Simulation summary

* rock-salt HgS (Fm-3m), started as rocksalt: rev-vdW-DF2 formation energy per atom -0.09 eV/atom; vs observed: HgS (phase not stated): formation enthalpy -58.16 kJ/mol, or -0.3014 eV/atom (298 K)
* ordered In0.25Ga0.375Al0.375N (Cm, #8), [001] axis strained uniaxially by +0.5%: DFT (PBE) (remark: doubtful: the differences between the cells may be largely numerical noise or rounding) directional harmonic mean hole mass ⟨1/mh*⟩⁻¹ 0.529 m0
* CaCd2ZnO4 (P3m1): SevenNet-l3i5 (machine-learned potential) B0 94 GPa
* InAlN2 (I-42d): optB88-vdW (remark: doubtful: it includes the strain energy of another functional's geometry) relative energy vs. the P-6m2 polymorph -381.4 meV/atom
* MgZn3O4 (Pmm2), -0.75% biaxial strain in the (001) plane: DFT (PBE) (remark: without LO-TO splitting) top zone-centre optical mode 536 1/cm
* IrNi3Si4 (Pm, #6), -0.75% (010) biaxial strain: DFT (PBEsol) average volume per atom 12.4 Å^3/atom
* ScTeCl, 2D sheet, +3.6% in-plane uniaxial strain perpendicular to the shortest lattice vector, other dimensions fixed: HSE06 hybrid DFT ionisation energy 7.49 eV
* ordered Ga0.5In0.5P (P3m1, #156): PET-OMAD-S (machine-learned potential) average volume per atom 22.8 Å^3/atom
* AlB2N2P (P-6m2, #187): r²SCAN+D3(BJ) (remark: doubtful: the gap is so narrow that the bands may be inverted) CBM effective mass 0.09 m0
* ordered HfTa1.5Nb0.5C3 (Pm, #6): DFT (PBEsol) average volume per atom 11.3 Å^3/atom
* Ni3RhAl4 (Im-3m, #229): DFT (PBE) (remark: without LO-TO splitting) top zone-centre optical mode 362 1/cm
* Ti5Mo2C3N4 (Imm2, #44), -3% (100) biaxial strain: DFT (PBEsol) lattice parameter a 3.068 Å, lattice parameter b 4.124 Å, lattice parameter c 20.52 Å, mass per unit volume 6.693 g cm⁻³, avg. NN distance rNN 2.062 Å, minimum distance from C to its nearest neighbors 2.062 Å
* In3Ga3P2As4 (Pm): vdW-DF calculated band gap 0.00 eV
* SrCo2Al9 (P6/mmm, #191): DFT (PBE) formation energy per atom -0.41 eV/atom
* BeMg3Hg3S7 (R3m, #160), +1.5% biaxial strain parallel to (0001), zero out-of-plane strain: DFT-LDA avg. NN distance rNN 2.396 Å, minimum distance from S to its nearest neighbors 2.063 Å, maximum first-shell bond length around sulfur 2.523 Å
* Fe2PtNi9 (P4/mmm, #123): DFT (PBE) magnetic moment per atom 0.94 μB/atom
* diamond (carbon), at 6 gigapascals: r2SCAN meta-GGA average volume per atom 5.6 Å^3/atom; vs observed: C (Fd-3m) at ambient pressure: volume 5.67 Å³/atom (293 K, diffraction)
* La4LuSc3O12 (P-1, #2), [010]–[100] shear strain: +3%: r2SCAN meta-GGA avg. NN distance rNN 2.164 Å, minimum distance from Sc to its nearest neighbors 2.070 Å, maximum first-shell bond length around scandium 2.162 Å
* ordered Ge0.75Sn0.25 (P3m1, #156): PBEsol0 (remark: doubtful: the step to a band edge, which was taken from another method's bands, may not hold here) calculated direct band gap 0.474 eV
* ordered Ga0.75Al0.25N (P3m1, #156), +2% (0001) biaxial strain: DFT (PBEsol) min. optical phonon freq. at Γ (imag. as negative) 108.5 1/cm
* Ta3Nb2VN6 (P3): MACE-MPA-0 (machine-learned potential) B0 259 GPa
* BaAl2SnO6 (P4/mmm): DFT (PBEsol) electronic density of states near the Fermi level (within about 0.2 eV) 0.249 states/eV per atom
* GaAlP2 (R3m): DFT (PBEsol) θD from the mean sound velocity 471.5 K
* Cs2Se5 (P2_12_12_1, #19): PBEsol+D3(BJ) directional harmonic mean hole mass ⟨1/mh*⟩⁻¹ 2.031 m0
* ordered Y3In0.5Al0.5N4 (P-42m, #111): PET-OMAD-S (machine-learned potential) (remark: without LO-TO splitting) top zone-centre optical mode 603 1/cm
* In2GaNSb2 (P3m1, #156): PET-OMat-S (machine-learned potential) (remark: without LO-TO splitting) top zone-centre optical mode 470 1/cm
* ordered Mg0.5Cd0.5SnO3 (R3, #146): DFT (PBE) lattice parameter a 5.455 Å, lattice parameter c 14.65 Å, mass per unit volume 6.205 g cm⁻³, avg. NN distance rNN 2.094 Å, minimum distance from O to its nearest neighbors 2.069 Å, maximum first-shell bond length around oxygen 2.233 Å
* InGaO3 (Cm, #8): DFT (PBE) CBM effective mass 0.18 m0
* weberite-type Na2CoGaF7: r2SCAN meta-GGA largest on-site spin moment 2.770 Bohr magnetons
* ordered W0.5Mo0.5Se2 (P-6m2, #187): GFN1-xTB (tight binding) (remark: doubtful: it relaxed to a cell whose proportions differ from the given one's by over 8%) average volume per atom 19.3 Å^3/atom
* ordered Ge0.25Si0.75O2 (C2/m, #12), -0.5% (100) biaxial strain: DFT (PBE) average volume per atom 8.4 Å^3/atom
* SrCo2As2 (I4/mmm, #139): SCAN electronic density of states near the Fermi level (within about 0.2 eV) 0.870 states/eV per atom